Calculated properties

[HSE06@PBE] Al1 N2 Y1 in P3m1, no. 156, at 6 GPa: calculated band gap = 3.00 eV
[HSE06@PBE] Al1 B2 N3 in I-4m2, no. 119, +1% biaxial strain in the (100) plane: calculated band gap = 4.43 eV
[rSCAN] half-Heusler ScNiSb in F-43m, no. 216, +1% biaxial strain in the (111) plane: calculated band gap = 0.29 eV [measured: unstrained ScNiSb (F-43m): band gap 0.38 eV (Arrhenius fit of resistivity)]
[GW (G0W0@PBE)] Cu2O in Pn-3m, +1% biaxial strain in the (001) plane: calculated band gap = 1.07 eV [measured: unstrained Cu2O (cuprite, Pn-3m): band gap 2.17 eV]
[AM05] hexagonal close-packed yttrium, at 3 GPa: calculated band gap = 0.00 eV [measured: Y (α, P63/mmc) at ambient pressure: band gap 0 eV (a metal, no gap)]
[GW (G0W0@PBE)] lithium niobite (LiNbO2), +1.5% biaxial strain in the (0001) plane: calculated band gap = 2.33 eV
[GW (G0W0@PBE)] α-boron, -2.4% biaxial strain in the (10-10) plane: calculated band gap = 1.83 eV [measured: unstrained B (phase not stated): band gap 1.44 eV (thermal gap from intrinsic conduction, resistance versus temperature)]
[optB86b-vdW] fluorite-type platinum dialuminide: calculated band gap = 0.00 eV [measured: band gap 0 eV (a metal, no gap)]
[PBEsol0] CsRb3I4 in Pm-3m: calculated band gap = 5.47 eV
[DFT (LDA)] β-cristobalite silica in I-42d, no. 122, -4.5% biaxial strain in the (110) plane: calculated band gap = 6.01 eV [measured: unstrained SiO2 (amorphous, fused silica): band gap 9.0 eV (298 K)]
[PBE0] AlH3 in R-3c, +2% biaxial strain in the (10-10) plane, other dimensions held: calculated band gap = 4.09 eV [measured: unstrained AlH3 (R-3c): optical gap 3.72 eV (powder, UV-vis diffuse reflectance absorption edge)]
[LDA (VWN)] Al1 Ti1 W2 in P4/mmm, no. 123: calculated band gap = 0.00 eV
[HSE03] SnSiO4 in I-4, on the lattice of GeSiO4: calculated band gap = 4.72 eV
[DFT-HSE06] zinc-blende AlAs in F-43m, -3.6% uniaxial strain along [110]: calculated band gap = 1.78 eV [measured: unstrained AlAs (F-43m): band gap 2.16 eV]
[DFT (LDA)] zinc selenide, -2.4% uniaxial strain along [001], other dimensions held: calculated band gap = 1.15 eV [measured: unstrained ZnSe (F-43m): band gap 2.6 eV (0 K)]
[DFT (LDA)] CdSnS2 in P-4m2, on the lattice of CdZnS2: calculated band gap = 0.00 eV
[DFT-PBEsol] O8 Sn3 W1 in Immm, no. 71: calculated band gap = 0.00 eV
[PBE+D3(BJ)] 1T-tin disulfide, +1% biaxial strain in the (0001) plane, other dimensions held: calculated band gap = 1.12 eV [measured: unstrained SnS2 (P-3m1): band gap 2.28 eV (single crystal, 300 K, indirect, XPS and IPES)]
[DFT-PBE] magnesium germanium nitride in R3m, no. 160, -0.75% biaxial strain in the (0001) plane (remark: doubtful: the gap is so narrow that the bands may be crossed or inverted): calculated band gap = 0.09 eV [measured: MgGeN2 (Pna21): band gap 4.28 eV (film, optical transmittance)]
[HSE06@PBE] Bi2 Cl1 O4 Y1 in P4/mmm, no. 123: calculated band gap = 2.38 eV [measured: band gap 2.5 eV (powder, diffuse reflectance)]
[HSEsol] hexagonal LiO in P63/mmc, at 3 GPa: calculated band gap = 4.41 eV [measured: LiO (P63/mmc) at ambient pressure: optical gap 3.0 eV (powder, 295 K, UV/Vis diffuse reflectance)]
[GW (G0W0@PBE)] c-boron phosphide: calculated band gap = 1.94 eV [measured: band gap 2.0 eV (298 K)]
[HSE06@PBE] BaMg2Sb2 in P-3m1: calculated band gap = 1.37 eV
[DFT-PBEsol] C2 K2 Pd1 in P-3m1, no. 164, +1.5% uniaxial strain along [0001], other dimensions held: calculated band gap = 1.40 eV [measured: C2 K2 Pd1 (P-3m1): optical gap 2.55 eV (at the absorption edge's inflection point, at an unstated temperature, by diffuse reflectance, on a powder)]